Simulation summary

Compound  Space group  System  Method  Remark  Result  measured
CuCo3Cr4O12  R3  -  PBE+U  -  lattice constant a 10.38 Å; lattice constant c 6.504 Å  -
W3MoS7Se  P3m1  -  PBE+D3(BJ)  -  lattice constant a 3.168 Å; lattice constant c 24.41 Å; density 7.442 g/cm³; mean distance to the nearest neighbour 2.417 Å; shortest distance from W to its first shell of neighbours 2.403 Å; longest distance from W to its first shell of neighbours 2.522 Å  -
Na2CuMnF7  Imma  -  PBE+U  -  lattice constant a 7.808 Å; lattice constant b 10.25 Å; lattice constant c 7.300 Å  -
BaSi6N8  Imm2  (100) plane strained biaxially by +1%  r2SCAN  -  lattice constant a 7.887 Å; lattice constant b 9.447 Å; lattice constant c 4.888 Å; density 3.811 g/cm³; mean distance to the nearest neighbour 1.790 Å; shortest distance from Si to its first shell of neighbours 1.672 Å  BaSi6N8 (Imm2): a = 7.932, b = 9.344, c = 4.836 Å (powder X-ray diffraction, on the paper's own axes)
In4Te2SeS  P3m1  ordering with P3m1 symmetry, 0% of pairs unlike  PBE+D3(BJ)  -  lattice constant a 4.132 Å; lattice constant c 16.83 Å; density 5.509 g/cm³; mean distance to the nearest neighbour 2.717 Å  -
C15 ZrW2  -  +1.2% [111] uniaxial strain  PBEsol  -  lattice constant a 7.589 Å; density 13.95 g/cm³; mean distance to the nearest neighbour 2.828 Å; shortest distance from W to its first shell of neighbours 2.669 Å; longest distance from W to its first shell of neighbours 2.697 Å; mean transverse strain -0.360 %  unstrained ZrW2 (C15, Fd-3m): a = 7.63 Å; unstrained ZrW2 (Cu2Mg type, Fd-3m): density = 14.31 g/cm³
NbZr2O6  Immm  at p = 4 GPa  PBEsol  -  lattice constant a 3.545 Å; lattice constant b 4.982 Å; lattice constant c 10.63 Å; density 6.567 g/cm³; mean distance to the nearest neighbour 2.151 Å  -
CuCoP  P-62m  -  PBE  -  lattice constant a 6.283 Å; lattice constant c 3.022 Å; density 7.401 g/cm³; mean distance to the nearest neighbour 2.295 Å  -
Ce3ZrO8  C2/m  (100) plane strained biaxially by +0.75%  PBEsol  -  lattice constant a 12.32 Å; lattice constant b 3.801 Å; lattice constant c 6.561 Å; density 7.021 g/cm³; mean distance to the nearest neighbour 2.248 Å; shortest distance from O to its first shell of neighbours 2.201 Å  -
Zr2HfO6  P-3m1  -  PBE  -  lattice constant a 3.613 Å; lattice constant c 8.851 Å; density 7.583 g/cm³; mean distance to the nearest neighbour 2.209 Å; shortest distance from O to its first shell of neighbours 2.202 Å; longest distance from O to its first shell of neighbours 2.220 Å  -
Hf2S  P63/mmc  (11-20) plane strained biaxially by +0.75%  PBE  -  lattice constant a 3.396 Å; lattice constant c 11.88 Å; density 10.97 g/cm³; mean distance to the nearest neighbour 2.637 Å; shortest distance from Hf to its first shell of neighbours 2.637 Å; longest distance from Hf to its first shell of neighbours 2.643 Å  unstrained Hf2S (P63/mmc): a = 3.377, c = 11.851 Å (powder, X-ray diffraction), density = 11 g/cm³ (x-ray)
SrAu5  P6/mmm  -  r2SCAN  -  lattice constant a 5.668 Å; density 13.89 g/cm³; mean distance to the nearest neighbour 2.900 Å  a = 5.627, c = 4.616 Å (diffraction)
CoPtNi2Si4  Pm  -  PBE  -  lattice constant a 5.236 Å; lattice constant b 3.382 Å; lattice constant c 5.826 Å; density 7.788 g/cm³; mean distance to the nearest neighbour 2.313 Å; β of the conventional cell 90.14 °  -
Nb2O5  Cmmm  +2% uniaxial strain along [001]  PBEsol  -  lattice constant a 3.819 Å; lattice constant b 13.03 Å; lattice constant c 3.931 Å; density 4.513 g/cm³; mean distance to the nearest neighbour 1.939 Å; shortest distance from Nb to its first shell of neighbours 1.896 Å  unstrained Nb2O5 (phase not stated): density = 4.47 g/cm³ (theoretical (fully dense))
SnO2  P42/nmc  at p = 2 GPa  PBE  -  lattice constant a 3.587 Å; lattice constant c 5.469 Å; density 7.112 g/cm³; mean distance to the nearest neighbour 2.048 Å; mean distance from the Sn site to its 4 nearest neighbours 2.048 Å  SnO2 (rutile, P42/mnm) at ambient pressure: density = 6.85 g/cm³
α-NiS  P63/mmc  (0001) plane strained biaxially by -2.4%  PBEsol  -  lattice constant a 3.324 Å; lattice constant c 5.209 Å; density 6.048 g/cm³; mean distance to the nearest neighbour 2.319 Å; shortest distance from Ni to its first shell of neighbours 2.319 Å; longest distance from Ni to its first shell of neighbours 2.604 Å  unstrained NiS (NiAs type, P63/mmc): a = 3.439, c = 5.348 Å (form stable above 485 C), density = 5.5 g/cm³
MgTaNbO6  P-421m  -2.4% [001] uniaxial strain  r2SCAN  -  lattice constant a 4.760 Å; lattice constant c 8.967 Å; density 6.442 g/cm³; mean distance to the nearest neighbour 1.977 Å; shortest distance from Ta to its first shell of neighbours 1.965 Å; longest distance from Ta to its first shell of neighbours 1.999 Å  -
NaLaVO4  I4mm  no spin  PBE  -  lattice constant a 3.804 Å; lattice constant c 12.25 Å; density 5.188 g/cm³; mean distance to the nearest neighbour 2.046 Å  -
Rb2CuVO4  Cmc21  -  PBE+U  -  lattice constant a 5.998 Å; lattice constant b 12.17 Å; lattice constant c 8.068 Å  -
Hf2Zr3CN4  R-3m  (0001) plane strained biaxially by -1%  r2SCAN  -  lattice constant a 3.209 Å; lattice constant c 40.00 Å; density 9.758 g/cm³; mean distance to the nearest neighbour 2.276 Å; shortest distance from N to its first shell of neighbours 2.275 Å; longest distance from N to its first shell of neighbours 2.298 Å  -
Au3CuNi2Sn2  Amm2  -  PBEsol  -  lattice constant a 4.093 Å; lattice constant b 5.665 Å; lattice constant c 11.22 Å; density 12.88 g/cm³; mean distance to the nearest neighbour 2.596 Å; shortest distance from Sn to its first shell of neighbours 2.609 Å  -
CdHgTe2  R3m  -  PBEsol  -  lattice constant a 4.594 Å; lattice constant c 22.45 Å; density 6.898 g/cm³; mean distance to the nearest neighbour 2.808 Å  -
GeSi2O6  C222  (010) plane strained biaxially by -0.8%  PBEsol  -  lattice constant a 5.131 Å; lattice constant b 9.176 Å; lattice constant c 5.649 Å; density 2.807 g/cm³; mean distance to the nearest neighbour 1.637 Å; shortest distance from Si to its first shell of neighbours 1.618 Å  -
HfSnO4  Pmn21  -  PBE  -  lattice constant a 3.230 Å; lattice constant b 9.696 Å; lattice constant c 4.852 Å; density 7.895 g/cm³; mean distance to the nearest neighbour 2.092 Å  -
SnSi5C6  R3  -0.75% [1-100] uniaxial strain  PBE  -  lattice constant a 5.475 Å; lattice constant c 15.65 Å; density 4.042 g/cm³; mean distance to the nearest neighbour 1.913 Å; shortest distance from Si to its first shell of neighbours 1.868 Å; longest distance from Si to its first shell of neighbours 1.980 Å  -
B2NP  P-3m1  -  rev-vdW-DF2  -  lattice constant a 2.639 Å; lattice constant c 5.190 Å; density 3.533 g/cm³; mean distance to the nearest neighbour 1.929 Å  -
AuSbS2  P3m1  at p = 0.5 GPa  PBEsol  -  lattice constant a 4.446 Å; lattice constant c 5.826 Å; density 6.373 g/cm³; mean distance to the nearest neighbour 2.434 Å; shortest distance from S to its first shell of neighbours 2.433 Å; longest distance from S to its first shell of neighbours 2.626 Å  -
BaIrAgIn2  I4mm  -0.5% [110] uniaxial strain  r2SCAN  -  lattice constant a 4.608 Å; lattice constant c 11.93 Å; density 8.743 g/cm³; mean distance to the nearest neighbour 2.865 Å; shortest distance from Ba to its first shell of neighbours 3.489 Å; longest distance from Ba to its first shell of neighbours 3.863 Å  -
Fe5NiO8  R-3m  -  PBE  not the ground state; doubtful  lattice constant a 5.758 Å; lattice constant c 14.41 Å; density 5.609 g/cm³; mean distance to the nearest neighbour 1.929 Å; shortest distance from Fe to its first shell of neighbours 1.904 Å; longest distance from Fe to its first shell of neighbours 1.997 Å  -
ThAu2Al2  P4/nmm  -  r2SCAN  -  lattice constant a 4.397 Å; lattice constant c 10.41 Å; density 11.22 g/cm³; mean distance to the nearest neighbour 2.699 Å; shortest distance from Th to its first shell of neighbours 3.337 Å; longest distance from Th to its first shell of neighbours 3.432 Å  -
PbSnO2  P4mm  -  rev-vdW-DF2  -  lattice constant a 3.921 Å; lattice constant c 4.938 Å; density 7.830 g/cm³; mean distance to the nearest neighbour 2.259 Å; shortest distance from Pb to its first shell of neighbours 2.360 Å; longest distance from Pb to its first shell of neighbours 2.360 Å  -
KGdIr2S6  P4/mmm  -  PBE  -  lattice constant a 4.600 Å; lattice constant c 9.667 Å; density 6.275 g/cm³; mean distance to the nearest neighbour 2.516 Å  -